Simulation summary

the Ba-Ni-Cu compound Ba2Ni2Cu (R-3m) was studied in r2SCAN+rVV10, where its average volume per atom equals 27.7 Å3/atom.

Within r2SCAN+rVV10, the sodium silver thorium chloride NaAg2ThCl8 (P2/m) is found to have an average volume per atom of 26.4 Å3/atom.

Within r2SCAN, ordered Hf0.5Zr0.5Ge (Pmc21) is found to have an average volume per atom of 18.5 Å3/atom.

Within r2SCAN, the actinium iridium fluoride AcIrF7 (P21) is found to have an average volume per atom of 16.9 Å3/atom.

Within r2SCAN, the Ni-Rh compound NiRh5 (Pmmm) is found to have an average volume per atom of 13.3 Å3/atom.

Within r2SCAN, F5 Li2 Nb1 O1 (C2) is found to have an average volume per atom of 15.6 Å3/atom.

C5H4MgN2O5 (P21) was studied in r2SCAN+rVV10, where its average volume per atom equals 9.8 Å3/atom. Experiment gives it a volume of 10.06 Å³/atom (293 K, diffraction).

the Ca-Cu-Ga compound CaCuGa6 (P4/mmm) was studied in r2SCAN, where its average volume per atom equals 18.3 Å3/atom.

C2 Co1 Hg1 O6 (R-3) was studied in r2SCAN+U, where its average volume per atom equals 10.8 Å3/atom.

C13H19NO2 (Cc) was studied in r2SCAN+rVV10, where its average volume per atom equals 8.0 Å3/atom.

Within r2SCAN, the Hf-Ru-Ir compound Hf6Ru5Ir (Immm) is found to have an average volume per atom of 16.9 Å3/atom.

Within r2SCAN, the Ba-Ag-In compound Ba3Ag4In4 (C2/m) is found to have an average volume per atom of 30.3 Å3/atom.